Sc2 Se4 Sr1 [Fd$\bar{3}$m], on the lattice of SrLu2Se4
functional: B1WC
calculated E$_{gap}$: 2.69 eV

Hf2Ti2N4SO [Amm2]
functional: HISS+SOC
calculated E$_{gap}$: 2.23 eV

B35 iron germanide
functional: PET-OMat-S (machine-learned potential)
remark: without LO-TO splitting
highest-frequency Γ mode without LO–TO splitting: 311 cm⁻¹
experiment: FeGe (cubic B20, P213): highest zone-centre phonon = 290 cm⁻¹ (single crystal, far-infrared reflectivity)

Ir1 Mg1 Ni1 Sc1 [F$\bar{4}$3m], on the lattice of MgScIrRh
functional: LDA
magnetization M: 0.00 μ_B/atom